Computed values

compound & symmetry & case & theory & remark & computed min. direct gap [eV] & experimental value \\
\hline
CsCl-type TlBr & Pm-3m, cubic & structure relaxed with r2SCAN+rVV10 & HSE06 & - & 2.46 & smallest direct gap 3.02 eV \\
orthorhombic Ba8Sn4S15 & Pca21, orthorhombic & - & HSE06 & - & 2.98 & band gap 2.31 eV (orthorhombic) \\
orthorhombic Mg10Si3O14(OH)4 & Pnn2, orthorhombic & - & vdW-DF-cx & - & 5.18 & - \\
orthorhombic AlOCl & Pmmn, orthorhombic & - & B3LYP & it relaxed far from the starting structure & 7.75 & - \\
Ba3MgTa2O9 & P-3m1 & - & vdW-DF2 & - & 3.48 & - \\
orthorhombic Tl2SeO4 & Pnma, orthorhombic & - & r2SCANh & - & 4.61 & - \\
scheelite-type PbWO4 & - & geometry optimized with r2SCAN & G₀W₀@HSE06 & - & 5.44 & band gap 3.9 eV (scheelite) \\
rhombohedral Ag5IO6 & R-3c, rhombohedral & - & r2SCAN0 & - & 2.24 & band gap 1.4 eV (optical) \\
double perovskite Cs2TlAgBr6 & - & - & B3LYP & - & 0.40 & band gap 0.95 eV \\
orthorhombic SrMgSnSe4 & Fdd2, orthorhombic & - & PBE+D3 & - & 1.85 & - \\
spinel ZnCr2Se4 & - & - & BLYP & - & 0.31 & optical gap 1.28 eV (spinel, absorption edge) \\
monoclinic LiV3O8 & P21/m, monoclinic & - & vdW-DF-cx & - & 1.90 & - \\
CuSO4·5H2O & P-1 & - & HSE06+D3 & - & 4.50 & - \\
tetragonal CsPb2Br5 & - & - & r2SCANh & - & 4.28 & - \\
cubic Na2WO4 & - & - & r²SCAN & - & 5.70 & - \\
monoclinic AuTeI & P21/c, monoclinic & structure relaxed with r2SCAN+rVV10 & GLLB-SC & - & 1.43 & optical gap 0.9 eV (approximate value, spectral reflectance) \\
orthorhombic SiP & Cmc21 & on the r2SCAN+rVV10 structure & DD-r2SCANH & - & 2.15 & band gap 1.71 eV \\
orthorhombic Cs2HgSn3S8 & P212121, orthorhombic & - & B3LYP & it relaxed far from the starting structure & 3.10 & band gap 2.72 eV (orthorhombic) \\
monoclinic Li2WO3(TeO3) & P21/c, monoclinic & geometry optimized with r2SCAN & G₀W₀@r2SCAN, plus r2SCAN's shift by spin-orbit coupling & - & 5.69 & - \\
rhombohedral BiI3 & R-3 & on the r2SCAN+rVV10 structure & DD-r2SCANH with spin-orbit coupling & - & 2.28 & smallest direct gap 1.96 eV (single crystal, spectroscopic ellipsometry) \\
orthorhombic CsGeB3O7 & Pna21, orthorhombic & geometry optimized with r2SCAN & an optimally tuned hybrid with spin-orbit coupling & - & 8.69 & band gap 5.76 eV \\
orthorhombic Li4GeS4 & Pnma, orthorhombic & - & AM05 & - & 2.62 & band gap 4.13 eV (orthorhombic) \\
antifluorite Na2Se & - & - & OFR2 & - & 2.37 & - \\
orthorhombic PdSe2 & - & geometry optimized with r2SCAN & an optimally tuned hybrid with spin-orbit coupling & - & 1.50 & - \\
Li(H2SeO3)(HSeO3) & Pc & on the r2SCAN structure & DD-r2SCANH with spin-orbit coupling & - & 7.68 & optical gap 4.9 eV (single crystal, 293 K, optical absorption edge) \\
orthorhombic Cs2CdGe3Se8 & P212121, orthorhombic & structure relaxed with r2SCAN+rVV10 & HSE06 & - & 2.44 & band gap 2.49 eV (orthorhombic) \\
antifluorite K2Se & Fm-3m, cubic & - & revPBE & - & 2.27 & - \\
tetragonal BiCuOSe & P4/nmm, tetragonal & - & rev-vdW-DF2 & - & 0.36 & - \\
Cu2ZnSnS4 & I-4 & - & B3LYP & - & 1.53 & - \\
3R-ZrCl2 & R3m, rhombohedral & - & B3LYP & it relaxed far from the starting structure & 2.56 & - \\
monoclinic Na2In2GeS6 & Cc, monoclinic & structure relaxed with r2SCAN+rVV10 & G₀W₀@r2SCAN & - & 4.05 & band gap 3.17 eV (powder, 298 K, UV-vis diffuse reflectance) \\
gamma-InSe & R3m & - & HSE06 & - & 1.55 & smallest direct gap 1.35 eV (rhombohedral) \\